Cr-Al compound CrAl (I4$_{1}$/amd, tetragonal) by DFT-PBEsol -> volume 13.9 Å³ per atom
φ-AgIn$_{2}$ by DFT (LDA) -> volume 21.0 Å³ per atom; vs measured: volume = 22.17 Å³/atom (diffraction)
Mg3HfTi2Ag6 (Cmmm), +2% uniaxial strain along [100] by DFT-PBEsol -> volume 17.6 Å³ per atom
RhPdNi2Sn2 (P4mm) by BEEF-vdW -> volume 16.3 Å³ per atom
magnesium zinc selenide (MgZnSe$_{2}$) (P$\bar{6}$m2, hexagonal), ε_[0001] = +3%, uniaxial by DFT (r2SCAN) -> volume 23.9 Å³ per atom
strontium ruthenium zinc oxide (Sr$_{2}$RuZnO$_{6}$) (I4/m, tetragonal) by DFT (r2SCAN) -> volume 12.2 Å³ per atom
GaAl$_{2}$PAs$_{2}$ (Imm2, orthorhombic), (100) biaxial strain, ε = -1% by DFT (r2SCAN) -> volume 21.7 Å³ per atom
yttrium gallium nitride (YGaN$_{2}$) (C2/m, monoclinic) by DFT-PBEsol -> volume 12.2 Å³ per atom
platinum titanium niobium sulfide (PtTiNb$_{2}$S$_{8}$) (P3m1, trigonal), at 4.5 GPa by rev-vdW-DF2 -> volume 17.5 Å³ per atom
SmSc2O4Cl (P4/mmm) by SOGGA -> volume 14.9 Å³ per atom
PbMn2STe2 (Imm2) by DFT (r2SCAN) (remark: not the ground state) -> volume 32.7 Å³ per atom
ZrNb2Mn3 (I4/mmm) by BEEF-vdW -> volume 15.0 Å³ per atom
iron aluminum tin carbide (Fe$_{6}$AlSnC$_{2}$) (P4/mmm, tetragonal), ordered, space group P4/mmm, 33% unlike pairs by DFT (r2SCAN) -> volume 11.3 Å³ per atom
C$_{2}$H$_{7}$N$_{3}$O$_{2}$ (P$\bar{1}$, triclinic), at 1 GPa by rVV10 -> volume 7.5 Å³ per atom; vs measured: C2H7N3O2 (P-1) at ambient pressure: volume = 7.98 Å³/atom (293 K, diffraction)
ordered In0.5Ga0.5Al5N5As (P1, triclinic) by DFT-PBEsol -> volume 12.5 Å³ per atom
tungsten aluminum oxide (WAlO$_{4}$) (Immm, orthorhombic) by DFT-PBEsol -> volume 10.2 Å³ per atom; vs measured: WAlO4 (C2/m): volume = 9.78 Å³/atom (diffraction)
Sc4Ag2MgAl (R-3m) by PET-OMat-S (machine-learned potential) -> volume 20.9 Å³ per atom
Sr2AuSb (Fm-3m) by WC -> volume 29.4 Å³ per atom
C10H10F6IN2P (C2/m) by PET-OMAD-S+D3(BJ) (machine-learned potential) -> volume 11.5 Å³ per atom; vs measured: volume = 12.15 Å³/atom (100 K, diffraction)
Sc3Rh2Pt (P4/mmm), -3% biaxial strain in the (001) plane by hybrid DFT (HSE06) -> volume 16.9 Å³ per atom
TaI$_{3}$Br (C2/m, monoclinic) by SevenNet-0+D3(BJ) (machine-learned potential) -> volume 33.3 Å³ per atom
Ag8CuSn3 (P3m1) by hybrid DFT (HSE06) -> volume 19.8 Å³ per atom
scandium palladium antimonide (ScPd$_{2}$Sb) (P6$_{3}$/mmc, hexagonal) by PBEsol+SOC -> volume 18.2 Å³ per atom
chalcopyrite silver indium telluride, at 4 GPa by DFT (r2SCAN) -> volume 31.5 Å³ per atom; vs measured: AgInTe2 (I-42d) at ambient pressure: volume = 33.02 Å³/atom (diffraction)